SrAlO(BO3) (Pccn)
functional: r2SCAN
ρ_calc: 3.42 g/cm^3
energy relative to competing phases: 69 meV per atom
cohesive energy of the solid: 6.34 eV per atom

Co2FeGa (Fm-3m)
functional: r2SCAN
volume per atom: 11.4 Å³ per atom
observed: volume = 11.80 Å³/atom (diffraction)

Hf2Ir5Au (P4/mmm)
functional: r2SCAN
volume per atom: 15.6 Å³ per atom

Zr3Cu4Si4 (Immm)
functional: r2SCAN
ρ_calc: 6.51 g/cm^3
energy relative to competing phases: -6 meV per atom
cohesive energy of the solid: 5.29 eV per atom
DOS(E_F): 0.44 per eV per atom

Y2BrF5 (P21/c)
functional: r2SCAN
incompressibility: 38 GPa

Ca2CuSi (Amm2)
functional: r2SCAN
ρ_calc: 2.96 g/cm^3
cohesive energy of the solid: 3.54 eV per atom
DOS(E_F): 0.47 per eV per atom

CuGaSe2–CuInSe2 alloy (50% CuInSe2) doped with Zn to 10^15.7 cm⁻³ and grown at 450 °C at anion share 1 and copper share 1
functional: VASP (PBEsol with hybrid band edges)
log10 hole carrier concentration (cm-3): 16.92
log₁₀(compensating charge density/cm⁻³): 19.53
supersaturation of the dopant: -0.846 eV

H in Cu with 10000 ppm Sc at 150 °C
functional: VASP (PBEsol)
diffusion barrier: 0.410 eV
trap binding energy: 0.0670 eV